First-principles data

r²SCAN gives the (0001) surface of 4H-SiC [P63mc] (remark: may be polar) a surface energy σ of 4.30 J/m^2. As measured, SiC (phase not stated) has a mean surface energy of 2.8 J/m² (ceramic). r²SCAN predicts that rhombohedral NaTmO₂ [R-3m] (remark: 4f moments left out) has a net magnetization of 0.00 μ_B/atom. r²SCAN+rVV10 gives triclinic Ba₁₆GeO₁₇ [P1] an incompressibility of 69 GPa. optB86b-vdW predicts that tetragonal PbF₄ [I4/mmm] has a net magnetization of 0.00 μ_B/atom. HSE predicts that rhombohedral Mg₂SnTa₂O₉ [R-3c] has an E_f of -2.62 eV atom⁻¹. r²SCAN predicts that tetragonal Ca₄Sc₂Pb₂CO [P4/mmm] has a volume per atom of 21.4 A^3/atom. r²SCAN gives YSb [P-6m2] a volume per atom of 30.9 A^3/atom. Experiment gives YSb (Fm-3m) a volume of 29.28 Å³/atom (diffraction). GGA-PBEsol predicts that B82-Zr₂Al [P6₃/mmc] has an E_f of -0.37 eV atom⁻¹. r²SCAN predicts that cubic Sr₆Mg₂₃Bi (111) [Fm-3m] has a surface energy σ of 0.70 J/m^2. HSE predicts that monoclinic CaZnTaN₃ [Cc] has an E_f of -0.93 eV atom⁻¹. r²SCAN predicts that rhombohedral ZnGaON [R3m] has an E_f of -1.15 eV atom⁻¹. r²SCAN predicts that rhombohedral YAg₃S₂Cl₂ [R-3m] has an E_f of -1.09 eV atom⁻¹. GGA-PBEsol gives monoclinic SrGa₄ThN₆ [Cm] an E_f of -0.76 eV atom⁻¹. r²SCAN+rVV10 gives Hf3Ru3As2Te [P-62m] a net magnetization of 0.00 μ_B/atom. TASK predicts that chalcopyrite CdSiAs₂ has a computed energy difference ΔE_g between the smallest direct and fundamental band gaps in TASK of 0.00 eV. r²SCAN, for the best-conducting or the mean polarisation gives orthorhombic NaAl₄W₃Re₄O₂₇ [Pmc2₁] (wavelength: 633, thickness: 10) an energy of the lowest-lying plasmon mode for the most conducting or the mean polarization of 1.94 eV. Boltzmann equation in the hybrid HSE06 predicts that tetragonal rutile SnO₂ (temperature: 300) has a HSE06 lattice thermal conductivity κ_lat at room temperature, averaged over x, y and z of 46.8 W/(m K), a smallest eigenvalue of κ_lat (HSE06, phonon BTE, T = 300 K) of 39.72 W/(m K), an anisotropy factor κ_lat(max)/κ_lat(min) at room temperature from the BTE with the HSE06 hybrid functional of 1.54, a mean frequency-normalised phonon linewidth at room temperature from HSE06 Boltzmann transport of 0.69 % and a coherence fraction κ_C/κ_L at room temperature (HSE06, BTE) of 0.36 %. Experimentally, it has a thermal conductivity of 0.295 W/(cm K) (ceramic, 314.6 K, 98 wt% SnO2, bulk density 6.62 g/cm3). HSE gives rhombohedral InRhO₃ [R-3] a computed energy gap of 2.90 eV. Boltzmann equation in PET-MAD, on a structure that the potential relaxed and DFT didn't gives monoclinic Al₂O₃ [C2/m] (temperature: 300) a coherence fraction κ_C/κ_L at room temperature (MLIP, BTE) of 1.22 %, a MLIP-BTE ratio of four-phonon to total scattering for heat-conducting modes at room temperature of 3.4 %, a phonon mean free path at which the normalized cumulative κ_L reaches 0.5 (BTE with an MLFF, T = 300 K) of 44.1 nm, a phonon thermal conductivity along a at room temperature from the BTE with MLIP force constants of 25.69 W/(m K), a κ_lat along the b axis at room temperature from the phonon Boltzmann equation with a machine-learned potential of 45.61 W/(m K) and a lattice thermal conductivity along the c axis at room temperature (BTE, MLIP) of 36.68 W/(m K). As measured, Al2O3 (corundum, R-3c) has a thermal conductivity of 0.3 W/(cm K) (in the basal plane, 298 K). As measured, Al2O3 (α (sapphire), R-3c) has a thermal conductivity of 35 W/(m K) (single crystal, along c). r²SCAN+rVV10 gives monoclinic Cs₃AsTe₃ [P2₁/c] a LTC in the direction of easiest heat flow at room temperature from the phonon Boltzmann equation at the r2SCAN level of 0.27 W/(m K). r²SCAN gives the (112) surface of CaCo4 [I4/mmm] a surface energy σ of 1.60 J/m^2. r²SCAN gives orthorhombic Ag₄Bi₂O₅ [Pmm2] (remark: without spin-orbit coupling) a computed energy gap of 0.08 eV. r²SCAN predicts that hexagonal Dy₃NiAl₃Ge₂ [P-62m] has a mass density of 7.46 g/cm³, an energy relative to competing phases of -25 meV/atom and a D(E_F) of 0.45 per eV per atom. r²SCAN, an upper bound gives wurtzite CdO an E_nonpolar − E_polar of -29.6 meV/atom and a polarization switching barrier of 34.2 meV/atom.